DFT results

Ca₂MnO₆Sn (P2₁/c, monoclinic), temperature: 300; Boltzmann equation in the hybrid HSE06 (remark: without scattering by spins); orientation-averaged phonon thermal conductivity at 300 K calculated with the HSE06 hybrid functional 6.31 W m-1 K-1; lattice contribution to the thermal conductivity at 300 K, minimized over direction (Boltzmann equation, HSE06 hybrid functional) 5.91 W m-1 K-1; max/min LTC anisotropy at 300 K (DFT-HSE06 + BTE) 1.19
Rh₂SiZr (Cmcm, orthorhombic); r²SCAN; computed band-gap energy 0.00 eV
Cl₂Ni₃O₁₀Se₄ (C2/m, monoclinic); r2SCAN+U with the gap of HSE06, with independent particles; imaginary part of the film's refractive index at 193 nm 0.85; optical constant n of the film at a wavelength of 193 nm 2.45
Nb₃O₆Zr (R3̄, rhombohedral); HSE; computed band-gap energy 1.94 eV
Co₁₅Ti₂Y₂ (R3̄m, rhombohedral), (112̄3) surface; r²SCAN; E_surf 2.10 J m⁻²
CdSe₃Zn₂ (Cc, monoclinic); AMSET without the carriers' screening of phonons (r2SCAN's bands fitted to HSE06's, with spin-orbit coupling); POP share of the total electron scattering rate at 900 K (pure crystal) 95 %; AMSET peak σS² along the most favourable axis divided by σS² along the least favourable axis at equal n-type doping and 900 K 1.0; (S²σ)_max along the best-performing axis (n-type, T = 900 K, AMSET) 4.9 μW/(cm K²); electrical conductivity at an electron concentration of 10¹⁹ cm⁻³ and 900 K (AMSET) 122 S/cm; AMSET carrier mobility at an n-type doping level of 10¹⁹ cm⁻³ and T = 900 K 76 cm² V⁻¹ s⁻¹
CdI2-type S₂Si; r2SCAN+rVV10; bulk modulus K 46 GPa
In₂O₅Pb (Pnma, orthorhombic); r²SCAN; bulk modulus K 121 GPa
GaNO₂Zn₂ (Cmc2₁, orthorhombic); an independent-particle absorption spectrum (r2SCAN, shifted to HSE06's gap); computed blueshift of the optical absorption onset from the electronic band gap 0.05 eV; 589 nm birefringence 0.037; n at 589 nm 2.14
O₆SrTeTi (P312, trigonal), temperature: 300; Boltzmann equation in PET-MAD, on a structure that the potential relaxed and DFT didn't; mean lattice thermal conductivity κ_L at 300 K (BTE, machine learning potential) 6.07 W m-1 K-1; phonon thermal conductivity in the direction of highest conductivity at 300 K from Boltzmann transport calculations with an ML potential 7.15 W m-1 K-1; κ_L along the lowest-κ direction at 300 K (MLIP, BTE) 3.92 W m-1 K-1; MLIP-based Boltzmann-transport lattice thermal conductivity anisotropy (highest/lowest direction) at 300 K 1.83; mean phonon thermal conductivity κ_ph at 300 K for isotopically pure material (Boltzmann transport, machine-learned force field) 6.13 W m-1 K-1; average phonon broadening relative to mode frequency at 300 K from the BTE with a machine-learning force field 1.60 %
Zr4N3 (C2/m); r²SCAN; net spin moment 0.00 Bohr magnetons per atom
Mg₂N₃Ta (Cmc2₁, orthorhombic); PBE0; formation energy per atom -1.14 eV per atom
Ti2NbPd (P4/mmm); r2SCAN+rVV10; bulk modulus K 157 GPa
AgAlCd₂S₄ (I4̄2m, tetragonal); HSE; lattice thermal conductivity along the most conductive direction at 300 K from the Boltzmann transport equation with HSE06 2.89 W m-1 K-1
KScTe₂ (R3̄m, rhombohedral); r²SCAN; κ_L along a at 300 K (BTE, r2SCAN) 3.85 W m-1 K-1; lattice thermal conductivity along the b axis at 300 K (BTE, r2SCAN) 3.85 W m-1 K-1; c-axis κ_lat at 300 K from first-principles Boltzmann transport (r²SCAN) 2.44 W m-1 K-1; phonon mean free path at which the normalized cumulative κ_L reaches 0.5 (BTE with r2SCAN, T = 300 K) 14.1 nm; isotropic average of the lattice thermal conductivity tensor at 300 K without isotopic disorder (phonon Boltzmann equation, r2SCAN meta-GGA) 3.45 W m-1 K-1; 4-phonon to total scattering rate ratio for heat-carrying modes (phonon BTE, r2SCAN, 300 K) 10.8 %
In₂Mg₅Sr (Immm, orthorhombic); r²SCAN; shear modulus μ 22 GPa; Young's modulus E 55 GPa
cubic CdS (F4̄3m, cubic); r2SCANh; cell volume per atom 25.3 A^3/atom; vs lab value: volume 24.81 Å³/atom (diffraction)
YPdIn (P-62m); phonons alone in r2SCAN, at 300 K; electron MFP at 300 K 4.42 nm; r2SCAN electron-phonon resistivity at 300 K, SOC-corrected where applicable 49.95 μΩ-cm
Cu₆Fe₂S₁₂Sn₃Zn (I4̄, tetragonal); r²SCAN; largest local moment 3.23 μB; μ_0M_s 0.00 T; E(lowest non-FM order) − E(FM) -6 meV per magnetic atom
HfTe₂ (P3̄m1, trigonal); vdW-DF3-opt2; cell volume per atom 29.6 A^3/atom
Cu₂S₂Se₂SiZn (C2, monoclinic); r²SCAN; highest principal lattice thermal conductivity (LTC) at 300 K from an r2SCAN phonon BTE calculation 5.86 W m-1 K-1
L21 AlMnNi₂, (331) surface; r²SCAN; E_surf 2.08 J m⁻²
InS₃Sc (Cmc2₁, orthorhombic); HSE06+D3; HSE06 maximum zone-center phonon frequency without the non-analytical term correction 368 cm-1; HSE06 intensity of the strongest IR band as a share of the total IR intensity 30 %; band strength A of the most intense infrared absorption with the HSE06 hybrid functional 778 km/mol per formula unit; volume-normalised total infrared band strength at the HSE06 level 24.55 km/mol per Å³
As₄CdGa₂Sn (I4̄2m, tetragonal); r2SCAN+rVV10; net spin moment 0.00 Bohr magnetons per atom
LaPd₄Y (Cmcm, orthorhombic); r²SCAN; minimum over directions of the phonon-limited resistivity ρ at 300 K (r2SCAN, with SOC correction if any) 15.84 μΩ-cm
Al₃Hf₃Ti₂ (P6₃/mcm, hexagonal), (101̄2) surface; r²SCAN; E_surf 2.00 J m⁻²
AgLa₃O₆ (P2/m, monoclinic); r2SCANh; computed band-gap energy 2.25 eV
Ga₂Mg₄Sr (Cmmm, orthorhombic); r²SCAN; cell volume per atom 23.7 A^3/atom
Al₄Ir₂Mn (R3̄m, rhombohedral); Meep, on r2SCAN; wire-grid polarisation extinction ratio for 365 nm light 19.5 dB; transmission of the wire grid at 365 nm 65 %
SrAg2GeS4 (I222), (100) surface; r²SCAN (remark: perhaps lowered by a distortion); E_surf 0.32 J m⁻²
CaGeLi₂O₄ (I4̄2m, tetragonal), (001) surface; r²SCAN; IP 5.32 eV
AcBiO₃ (P2₁/c, monoclinic); r2SCANh; computed E_g^dir 3.04 eV; computed SOC-corrected band gap 2.74 eV; density ρ 9.28 g/cm^3; energy relative to competing phases 54 meV per atom